{"formula": "Hf2ZrTiO8", "sg": "P-42m", "case": "-1% biaxial strain in the (001) plane", "xc": "r2SCAN meta-GGA", "remark": "doubtful", "hole effective mass (harmonic mean over directions) [m₀]": 2.535}
{"formula": "tetragonal SeSr2Te", "sg": "No. 129", "xc": "SCAN", "hole effective mass (harmonic mean over directions) [m₀]": 0.693}
{"formula": "Mg2MoO5", "sg": "Cmcm", "xc": "r2SCAN meta-GGA", "hole effective mass (harmonic mean over directions) [m₀]": 1.751, "median optical transition energy [eV]": 5.239}
{"formula": "monoclinic C2N2O6S2", "sg": "No. 15", "case": "at p = 6 GPa", "xc": "TASK", "remark": "doubtful", "hole effective mass (harmonic mean over directions) [m₀]": 4.425}
{"formula": "orthorhombic Al2Li2S3Se", "sg": "No. 38", "case": "P1 site ordering, fraction of unlike pairs = 50%", "xc": "SG4", "remark": "doubtful", "hole effective mass (harmonic mean over directions) [m₀]": 1.365}
{"formula": "trigonal Ce2HfO6", "sg": "No. 164", "case": "under uniaxial strain of -1% in the [0001] direction", "xc": "GGA-PBEsol", "hole effective mass (harmonic mean over directions) [m₀]": 1.801, "E_strained − E_unstrained [meV/atom]": 0.768, "uniaxial normal stress (compression negative) [GPa]": -1.840}
{"formula": "MoS3SeW", "case": "two-dimensional structure, -1% in-plane uniaxial strain perpendicular to the shortest lattice vector", "xc": "GGA-PBEsol", "hole effective mass (harmonic mean over directions) [m₀]": 0.514, "E_strained − E_unstrained [meV/atom]": 1.246, "σ2D (uniaxial, tensile positive) [N/m]": -1.385}
{"formula": "trigonal GeO6TaY", "sg": "No. 149", "case": "-1% isotropic strain within the (0001) plane", "xc": "GGA-PBEsol", "remark": "doubtful", "hole effective mass (harmonic mean over directions) [m₀]": 2.205}
{"formula": "monoclinic Al2CaO5Pb", "sg": "No. 8", "xc": "PBEsol+D3", "hole effective mass (harmonic mean over directions) [m₀]": 1.472}
{"formula": "trigonal Ca2F2S", "sg": "No. 164", "xc": "r2SCAN meta-GGA", "remark": "doubtful", "hole effective mass (harmonic mean over directions) [m₀]": 1.188}
{"formula": "triclinic C10H22MgN4O16P4", "sg": "No. 2", "case": "at p = 8 GPa", "xc": "rVV10", "hole effective mass (harmonic mean over directions) [m₀]": 3.034}
{"formula": "orthorhombic Lu2SSe2", "sg": "No. 71", "case": "under uniaxial strain of -1% in the [001] direction", "xc": "GGA-PBEsol", "hole effective mass (harmonic mean over directions) [m₀]": 0.327, "E_strained − E_unstrained [meV/atom]": 0.524, "uniaxial normal stress (compression negative) [GPa]": -0.586}
{"formula": "rhombohedral Br2GeLa2", "sg": "No. 166", "case": "in the unit cell of La2SnBr2", "xc": "r2SCAN+D3(BJ)", "hole effective mass (harmonic mean over directions) [m₀]": 0.968}
{"formula": "K2SrCdSb2", "sg": "P-4m2", "case": "on the lattice of Rb2SrCdSb2", "xc": "HSE06 hybrid DFT", "remark": "doubtful", "hole effective mass (harmonic mean over directions) [m₀]": 0.350}
{"formula": "rhombohedral molybdenum disulfide", "lab value": "MoS2 (2H, P63/mmc): hole mass = 0.8 m_e (in the basal plane, 20 K, ARPES)", "xc": "v2-sregTM", "hole effective mass (harmonic mean over directions) [m₀]": 0.796}
{"formula": "rhombohedral La2O6SnSr", "sg": "No. 148", "case": "in the unit cell of CaLa2SnO6", "xc": "r2SCAN meta-GGA", "hole effective mass (harmonic mean over directions) [m₀]": 1.101}